DFT results

formula & space group & system & method & volume per atom [Å³/atom] & experiment \\
\hline
CuInTe2 & I-42d & - & r2SCAN meta-GGA & 30.3 & volume 29.33 Å³/atom (diffraction) \\
GaInTi$_{10}$Zn$_8$ & No. 139 & - & r²SCAN+SOC & 15.6 & - \\
Li$_3$NaO$_4$Pt & No. 1 & - & r2SCAN meta-GGA & 11.1 & - \\
LaPt2Zn2 & P4/mmm & - & MACE-MPA-0 (machine-learned potential) & 19.9 & - \\
Al$_2$CMo$_3$ & No. 213 & uniaxial strain ε = -1.6% along [111] & PET-MAD-S 1.6 (machine-learned potential) & 13.2 & - \\
Cd2Zn3Se5 & I-4m2 & +3.6% biaxial strain in the (001) plane & r2SCAN meta-GGA & 25.6 & - \\
MoTa$_2$Ti & No. 71 & - & PET-OMat-S (machine-learned potential) & 17.3 & - \\
YAuO2 & P63/mmc & +1.5% uniaxial strain along [11-20] & PET-OMAD-S+D3(BJ) (machine-learned potential) & 15.9 & - \\
As$_2$CaPd$_2$Y & No. 164 & - & r2SCAN meta-GGA & 20.8 & - \\
SrCaCu2F8 & I422 & - & r2SCAN meta-GGA & 13.3 & - \\
Hf2V3Rh & R-3m & -1% biaxial strain in the (0001) plane & DFT (PBEsol) & 15.6 & - \\
hexagonal O$_3$TiZn & - & uniaxial strain ε = +1% along [0001] & DFT (PBEsol) & 10.3 & - \\
Mg$_4$NiSc$_5$ & No. 123 & uniaxial strain ε = +1% along [001] & MACE-MPA-0 (machine-learned potential) & 22.2 & - \\
AlV$_5$Zn$_2$ & No. 139 & - & PET-MAD-S 1.6 (machine-learned potential) & 13.5 & - \\
MgC2 & P42/mnm & +1.6% biaxial strain in the (001) plane & DFT (PBEsol) & 12.9 & - \\
HfS$_2$Te$_4$Zr$_2$ & No. 8 & (001) in-plane biaxial strain of +1.2% & r²SCAN+D3(BJ) & 29.0 & - \\